DFT results

1. AuAgRh2Hf8 in No. 139: DFT (LDA) volume 18.5 Å3/atom
2. Ni2In in Fd-3m: DFT (LDA) min. optical phonon freq. at Γ (imag. as negative) 73.71 cm-1
3. Fe3Al in Fm-3m, +2% biaxial strain in the (001) plane: hybrid DFT (HSE06) volume 12.6 Å3/atom
4. KRbSe in No. 131: MS-B86bl conduction-band effective mass 0.36 m_e
5. CsRbS in No. 216: PET-MAD-S 1.6 (machine-learned potential) v_L (polycrystal) 2.728 km s⁻¹, shear sound speed (polycrystalline) 1.369 km s⁻¹, Debye temperature (elastic) 131.2 K
6. ZnSc2GeN4 in I-4: vdW-DF3-opt1 conduction-band effective mass 1.21 m_e
7. ordered GaP0.25As0.25Sb0.5 in No. 38: DFT-PBEsol K_0 61 GPa
8. ordered ZnS0.25Se0.75 in No. 121, +2% uniaxial strain along [001]: DFT (r2SCAN) mean transverse strain ε_trans -0.725 %
9. ordered In0.4Ga0.6N in No. 119: PET-OMat-S+D3(BJ) (machine-learned potential) formation energy per atom -0.34 eV/atom
10. A15 V3Au in Pm-3n, +1.2% biaxial strain in the (001) plane: r2SCAN+SOC volume 14.4 Å3/atom; vs observed: unstrained V3Au (Pm-3m): volume = 15.57 Å³/atom (diffraction)
11. In2Ba3As4 in No. 15: MACE-MPA-0+D3(BJ) (machine-learned potential) Debye temperature (elastic) 204.8 K
12. hR24-WB3 in No. 166: PET-MAD-S 1.6 (machine-learned potential) (remark: without LO-TO splitting) highest Γ-point phonon frequency 977 cm-1